DFT results

C36 Laves phase NbCo2, at 10 GPa by r2SCAN meta-GGA → change in volume -3.569 %
In3Al3N5P (No. 156) by PET-MAD-S 1.6 (machine-learned potential) → elastic constant C44 44.47 GPa, Poisson's ratio (Hill average) 0.323, Vickers hardness (empirical estimate) 8.600 GPa, longitudinal speed of sound in a polycrystal 6.555 km/s, transverse speed of sound in a polycrystal 3.349 km/s, elastic Debye temperature 459.8 K
Pt4Ge3Si3 (P-6m2) by vdW-DF-C09 (remark: doubtful: it includes the strain energy of another functional's geometry) → energy of formation -0.38 eV/atom
SiO2 (P6222) by HSE06 hybrid DFT → theoretical band gap 7.37 eV; vs observed: SiO2 (quartz, P3121): band gap 9.0 eV (approximate)
GeHf5N8 (No. 6) by DFT (PBE) → theoretical band gap 1.26 eV
orthorhombic lanthanum dititanate (No. 36), -2.25% biaxial strain in the (001) plane, other dimensions held by DFT (PBE) → mean electron mass 1.69 m_e
Mg3CuO4 (No. 221), +0.5% biaxial strain in the (001) plane by r2SCAN meta-GGA → density of states within about 0.2 eV of the Fermi level 0.171 states/eV per atom, energy relative to the unstrained cell 0.376 meV/atom, mean in-plane stress, positive in tension 1.618 GPa
half-Heusler MnPtSb by CHGNet 0.3.0 (machine-learned potential) → elastic constant C11 85.88 GPa, elastic constant C12 82.67 GPa, elastic constant C44 -5.93 GPa
WMo2S6 (No. 156), +1% uniaxial strain along [11-20] by PBE0@PBE → theoretical band gap 1.96 eV
Sr4RhSbO8 (No. 12) by MACE-MPA-0 (machine-learned potential) → energy of formation -2.32 eV/atom
SnGeSi4O12 (C2) by DFT (PBEsol) → lattice constant a 8.880 Å, lattice constant b 4.903 Å, lattice constant c 11.23 Å, density 3.366 g/cm³, mean distance to the nearest neighbour 1.652 Å, β of the conventional cell 90.57 °
Sc3InN4 (P4/mmm) by SevenNet-0 (machine-learned potential) → elastic constant C44 105.4 GPa, Poisson's ratio (Hill average) 0.273, longitudinal speed of sound in a polycrystal 7.906 km/s, transverse speed of sound in a polycrystal 4.418 km/s, elastic Debye temperature 642.9 K
wurtzite indium(III) nitride, +1.5% biaxial strain in the (0001) plane, other dimensions held by MACE-MPA-0 (machine-learned potential) (remark: without LO-TO splitting) → top optical phonon 531 cm-1; vs observed: InN (F-43m): highest zone-centre phonon 457 cm⁻¹ (film, Raman scattering)
MgZn2S3 (No. 156), +1% biaxial strain in the (0001) plane by DFT-LDA → volume 19.8 Å³/atom
rock-salt SrTe (Fm-3m), -1% uniaxial strain along [111] by DFT (PBE) → theoretical smallest direct gap 2.452 eV; vs observed: unstrained SrTe (Fm-3m): smallest direct gap 3.6 eV (optical spectroscopy)
AuAsSSe (No. 160), at 3 GPa by DFT (PBEsol) → theoretical band gap 0.36 eV
CoRu2O4 (Fd-3m) by PET-OMat-S (machine-learned potential) → shear modulus (Hill average) 10.76 GPa, Young's modulus (Hill average) 31.61 GPa, elastic constant C11 185.5 GPa, elastic constant C12 161.2 GPa, elastic constant C44 9.91 GPa, Poisson's ratio (Hill average) 0.469
Cd3Zn3S5Se (No. 25), at 4 GPa by DFT (PBEsol) (remark: doubtful) → density of states within about 0.4 eV of the Fermi level 0.114 states/eV per atom
TaMoIrCo5 (No. 38), +3% biaxial strain in the (001) plane, other dimensions held by SevenNet-0 (machine-learned potential) → energy relative to the unstrained cell 31.39 meV/atom, mean in-plane stress, positive in tension 12.34 GPa
Ge2Si (C2/m) by GFN1-xTB (tight binding) → lowest optical phonon at the zone centre (negative if imaginary) 71.60 cm⁻¹
ZrSi3O8 (No. 143), +1.6% uniaxial strain along [0001] by DFT (PBE) → theoretical band gap 4.96 eV
cementite (triiron carbide) (No. 62) by LAK → net moment 1.88 μB/atom; vs observed: saturation moment per atom 1.2 μB (cementite, 291 K, average per Fe atom at 18 C)
BaSrHfTiO6 (No. 216), -1.5% biaxial strain in the (001) plane by DFT (PBEsol) → energy relative to the unstrained cell 7.748 meV/atom, mean in-plane stress, positive in tension -6.264 GPa
KO3Cl (No. 62), +6.75% shear strain between [001] and [100] by r2SCAN meta-GGA → mean electron mass 3.62 m_e
WMoS3Se (Cm), -2% biaxial strain in the (100) plane by PBE+D3(BJ) (remark: doubtful) → mean electron mass 0.49 m_e
WCoAl10 (No. 148) by EAM (force field) → lowest optical phonon at the zone centre (negative if imaginary) 58.51 cm⁻¹
SnSe (F-43m) by rev-vdW-DF2 → density 4.306 g/cm³, mean distance to the nearest neighbour 2.914 Å, lattice constant a 6.731 Å, shortest distance from Sn to another atom 2.914 Å; vs observed: SnSe (orthorhombic distorted rock salt, Pnma): density 6.18 g/cm³ (300 K)
fluorite-type CoSi2 (Fm-3m), -3% biaxial strain in the (001) plane, other dimensions held by DFT (PBEsol) (remark: without LO-TO splitting) → top optical phonon 395 cm-1
ordered GaAs0.25Sb0.75 (No. 8) by r2SCAN meta-GGA (remark: doubtful: the gap is so narrow that the bands may be crossed or inverted) → theoretical smallest direct gap 0.061 eV; vs observed: GaAs0.25Sb0.75 (alloy, F-43m): band gap 0.68 eV (polycrystal, 300 K, optical)
WC-type niobium mononitride by DFT (PBEsol) → lattice constant a 2.934 Å, lattice constant c 2.855 Å, density 8.342 g/cm³, mean distance to the nearest neighbour 2.215 Å, shortest distance from Nb to its first shell of neighbours 2.215 Å, longest distance from Nb to its first shell of neighbours 2.215 Å; vs observed: a = 2.95, c = 2.772 Å (WC type, N-deficient, NbN0.80-NbN0.90); NbN (hexagonal): density 8.4 g/cm³
wurtzite boron monophosphide (No. 186), +3% uniaxial strain along [11-20], other dimensions held by DFT (PBE) → lowest optical phonon at the zone centre (negative if imaginary) 212.7 cm⁻¹
Ti2NbVS8 (No. 47), +3% shear strain between [010] and [100] by DFT (PBE) → density of states within about 0.4 eV of the Fermi level 0.474 states/eV per atom, spin polarisation near the Fermi level 31.14 %, largest spin moment on one atom 0.849 μB, energy relative to the unstrained cell 2.747 meV/atom, shear stress 1.502 GPa